Computed values

Crystal & Space group & System & Functional & Remark & Result & lab value \\
\hline
FrInTe2 & P63/mmc & - & PET-MAD-S 1.6 (machine-learned potential) & - & elastic constant C44 14.46 GPa; Poisson's ratio (Hill average) 0.305; longitudinal speed of sound in a polycrystal 2.669 km/s; transverse speed of sound in a polycrystal 1.414 km/s; elastic Debye temperature 139.6 K & - \\
CdK2Se4Si & I-42m & - & DFT-HSE06 & - & density 3.978 g/cm³; mean distance to the nearest neighbour 2.613 Å; lattice constant a 8.104 Å; lattice constant c 6.796 Å; mean distance from the Se site to its 2 nearest neighbours 2.494 Å & - \\
AlCaIr2Zr & I-4m2 & - & r2SCAN+D3(BJ) & - & volume 20 Å³ per atom & - \\
I6Rb2Te & Fm-3m & cell parameters taken from Cs2TeI6 & r2SCAN50 & - & calculated band gap 3.8 eV & unstrained I6Rb2Te (P4/mnc): optical gap = 1.43 eV (optical) \\
AlAsSeSn & P3m1 & - & DD-RSH-CAM & - & calculated smallest direct gap 1.381 eV & - \\
LaYBi2 & R-3m & +1% biaxial strain in the (10-10) plane & DFT-PBEsol & - & volume 33 Å³ per atom & - \\
Hg2Mg3Te5 & R3m & - & DFT-PBEsol & - & volume 34 Å³ per atom & - \\
AgAl2NaS4 & I-4 & -1% (001) biaxial strain & DFT-r2SCAN & without LO-TO splitting & highest zone-center phonon 445 cm⁻¹ & - \\